How well do first-principles methods describe NiAs-type IrSb?

Lattice constant c: calculated: PBEsol 5.525 Å; r²SCAN 5.559 Å | experiment: 5.521 Å
Lattice constant a: calculated: PBEsol 4.017 Å; r²SCAN 4.028 Å | experiment: 3.978 Å (NiAs type, 298 K); 3.987 Å (NiAs type); 3.98 Å (NiAs type)